## BeCdSnSiP₄ [#82]
r²SCAN+D3(BJ) results
formation energy: -0.2 eV per atom

## MgTi₂O₅ [#59]
DFT-PBEsol results
formation energy: -2.9 eV per atom
measured: MgTi2O5 (Cmcm): formation enthalpy = -2509 kJ/mol (298 K, NIST-JANAF thermochemical tables)

## SnCd₃Se₂Te₂ [#160]
DFT (r2SCAN) results
remark: doubtful: it includes the strain energy of another functional's geometry
formation energy: -0.5 eV per atom

## K₂GeSeTe [#11]
PET-OMat-S (machine-learned potential) results
formation energy: -0.8 eV per atom